As measured, TiC (Fm-3m) has a shear modulus of 186 GPa (single crystal, 298 K, carbon-deficient, C/Ti 0.91), a Young's modulus of 470 GPa (fcc), a C11 of 500 GPa (NaCl structure), a C12 of 113 GPa (NaCl structure) and a C44 of 175 GPa. DFT (LDA) gives rock-salt TiC (Fm-3m) a N(E) within ~0.2 eV of EF of 0.146 states/eV per atom, a G_VRH of 203.4 GPa, a modulus of elasticity (Hill average) of 494.9 GPa, a C11 of 601.5 GPa, a C12 of 135.9 GPa and a C44 of 185.8 GPa.
DFT (r2SCAN) gives IrPdSi2 (Pmn21) a N(E) within ~0.2 eV of EF of 0.165 states/eV per atom.
DFT-PBE gives Cu₅La (No. 191) (on the lattice of LaIr5) a N(E) within ~0.2 eV of EF of 0.664 states/eV per atom.
DFT (LDA) gives L21 Co₂FeGe (remark: doubtful) a N(E) within ~0.2 eV of EF of 0.820 states/eV per atom and a spin polarization around the Fermi energy of -54.21 %.
DFT-PBE predicts that MoN (No. 194) (+4.5% shear strain between [11-20] and [1-100]) has a N(E) within ~0.2 eV of EF of 0.399 states/eV per atom, an energy relative to the unstrained structure of 13.04 meV/atom and a shear stress component of 8.890 GPa.
DFT-PBEsol predicts that CoGe₂PdPt₂Si₂ (No. 107) (+0.5% biaxial strain in the (001) plane) has a N(E) within ~0.2 eV of EF of 0.214 states/eV per atom, an energy relative to the unstrained structure of 0.568 meV/atom and a direction-averaged in-plane stress σip (positive for tension) of 1.312 GPa.
DFT-PBEsol gives AlCu (No. 123) a N(E) within ~0.2 eV of EF of 0.335 states/eV per atom.
DFT-PBEsol gives L10 PdZn (P4/mmm) (-0.8% uniaxial strain along [001]) a N(E) within ~0.2 eV of EF of 0.212 states/eV per atom, an average Fermi velocity of 11.37 10⁵ m/s, an energy relative to the unstrained structure of 0.190 meV/atom and a uniaxial tensile stress (negative in compression) of -0.593 GPa.
WC predicts that AgAuPt₂ (No. 12) (+3.38% shear strain between [100] and [010]) has a N(E) within ~0.2 eV of EF of 0.480 states/eV per atom.
DFT-PBEsol predicts that GaS₂Sn (No. 166) (at 7.5 GPa) has a N(E) within ~0.2 eV of EF of 0.388 states/eV per atom and an average Fermi velocity of 6.507 10⁵ m/s.
revPBE predicts that B2 RuZr (No. 221) (at 5 GPa) has a N(E) within ~0.2 eV of EF of 0.301 states/eV per atom and an average Fermi velocity of 6.107 10⁵ m/s.
DFT-PBE predicts that Bi₂Mn₂O₃Se₂ (No. 139) (remark: not the ground state) has a N(E) within ~0.2 eV of EF of 0.333 states/eV per atom, a spin polarization around the Fermi energy of -3.06 % and a maximum spin magnetic moment on a single atom of 3.476 Bohr magnetons.